When Y2TeS [R3m] is calculated with HSE03 (remark: without LO-TO splitting), the top zone-centre optical mode is 304 cm^-1.

When SnSSe [P63mc] (+3% biaxial strain in the (0001) plane, other dimensions held) is calculated with r²SCAN+D3(BJ) (remark: without LO-TO splitting), the top zone-centre optical mode is 310 cm^-1.

When TiCr2NbO8 [C222] is calculated with SevenNet-l3i5 (machine-learned potential) (remark: without LO-TO splitting), the top zone-centre optical mode is 768 cm^-1.

When HfCo2P2 [#139] is calculated with MACE-MPA-0 (machine-learned potential) (remark: without LO-TO splitting), the top zone-centre optical mode is 456 cm^-1.

We ran PBEsol on CoPd4Ni2Cu [#99] (remark: without LO-TO splitting) and found that its top zone-centre optical mode is 253 cm^-1.

We ran MACE-MPA-0 (machine-learned potential) on VWTiHf2N5 [Imm2] (remark: without LO-TO splitting) and found that its top zone-centre optical mode is 571 cm^-1.

When Ba2HfO4 [I4/mmm] (+1% biaxial strain in the (110) plane, other dimensions held) is calculated with PBEsol (remark: without LO-TO splitting), the top zone-centre optical mode is 530 cm^-1.

We ran MACE-MPA-0 (machine-learned potential) on Ti3SnN [#63] (remark: without LO-TO splitting) and found that its top zone-centre optical mode is 517 cm^-1.

We ran PET-OMAD-S (machine-learned potential) on Cs2Hg2Se3 [#12] (remark: without LO-TO splitting) and found that its top zone-centre optical mode is 186 cm^-1.

When K2SrMnV2O8 [#164] is calculated with PET-OMat-S (machine-learned potential) (remark: without LO-TO splitting), the top zone-centre optical mode is 910 cm^-1.

We ran MACE-MPA-0 (machine-learned potential) on Y5Sc3Sb8 [#166] (remark: without LO-TO splitting) and found that its top zone-centre optical mode is 208 cm^-1.

We ran PBEsol on O3-NaCoO2 [R-3m] (+0.5% uniaxial strain along [1-100]) (remark: without LO-TO splitting) and found that its top zone-centre optical mode is 575 cm^-1. Experimentally, unstrained NaCoO2 (alpha, three-layer hexagonal cell, R-3m) has a highest zone-centre phonon of 586.4 cm⁻¹ (powder, 300 K, Raman).

We ran PBEsol on NaAg2YCl6 [R3] (remark: without LO-TO splitting) and found that its top zone-centre optical mode is 263 cm^-1.

We ran r2SCAN on Ir6Al5Si [#65] (remark: without LO-TO splitting) and found that its top zone-centre optical mode is 397 cm^-1.

We ran PBEsol on MoIr3Ni2 [#12] (remark: without LO-TO splitting) and found that its top zone-centre optical mode is 264 cm^-1.

We ran rVV10 on ordered Na0.5Li0.5NbS2 [#164] (remark: without LO-TO splitting) and found that its top zone-centre optical mode is 409 cm^-1.